Computed values

1. orthorhombic terbium manganite: revPBE (remark: 4f moments left out) spin contribution to the Mn magnetic moment 3.07 μ_B [experiment: ordered moment 3.9 μB (single crystal, for Mn, 15 K, neutron diffraction)]
2. layered lithium cobalt oxide: r2SCAN meta-GGA isotropic shear modulus 104 GPa, polycrystalline elastic modulus E 259 GPa, isotropic Poisson's ratio 0.243, c11 405 GPa, c12 112 GPa, c13 72.4 GPa [experiment: shear modulus 80 GPa (pulse-echo ultrasound), Young's modulus 191 GPa (nanoindentation), Poisson's ratio 0.24 (pulse-echo ultrasound)]
3. rutile chromium dioxide: revTPSS longitudinal sound velocity 9.07 km/s, transverse sound velocity vt 4.86 km/s, characteristic Debye temperature Θ 748 K
4. C15 NdPt2: r2SCAN-L volume 19.8 Å3/atom [experiment: volume 18.98 Å³/atom (diffraction)]
5. FePS3 (iron phosphorus trisulfide) (C2/m, monoclinic): r2SCAN meta-GGA cohesive energy E_coh 3.80 eV atom⁻¹
6. KPb2Cl5 (potassium lead chloride) (P21/c, monoclinic): vdW-DF3-opt2 (remark: it relaxed far from the starting structure) volume 27.0 Å3/atom [experiment: volume 27.44 Å³/atom (diffraction)]
7. Bi2Cl8Hg3S2 (C2/m, monoclinic), at the r2SCAN+rVV10 geometry: G0W0 from HSE06 calculated bandgap 4.89 eV [experiment: band gap 3.26 eV (optical measurement)]
8. Si2Th3 (P4/mbm, tetragonal): optB88-vdW net magnetic moment μ 0.00 μB/atom
9. A15 GeV3: vdW-DF3-opt2 spin contribution to the V magnetic moment 0.00 μ_B
10. FeSi-type GeRu: PET-OMat (a learned potential that was trained on PBE), at its own relaxed structure and not DFT's formation energy from the elements -0.25 eV atom⁻¹
11. KF (Fm-3m): DFT (PBEsol) (remark: without LO-TO splitting) highest Γ-point phonon frequency 179 1/cm [experiment: highest zone-centre phonon 185.8 cm⁻¹]
12. BiSeI (bismuth selenoiodide) (Pnma, orthorhombic), at the r2SCAN+rVV10 geometry: PBE0 calculated bandgap 2.78 eV [experiment: band gap 1.32 eV (SbSI type)]
13. orthorhombic Ruddlesden–Popper La4310 (Cmce, orthorhombic): PBE0 formation energy from the elements -2.62 eV atom⁻¹
14. TmZn (Pm-3m, cubic): HSE06 hybrid DFT formation energy from the elements -0.36 eV atom⁻¹
15. B3NO10Pb3 (Pnma, orthorhombic): r2SCAN+rVV10 formation energy from the elements -1.77 eV atom⁻¹
16. K2SO4 (Pnma): SCAN volume 15.1 Å3/atom [experiment: volume 15.50 Å³/atom (diffraction)]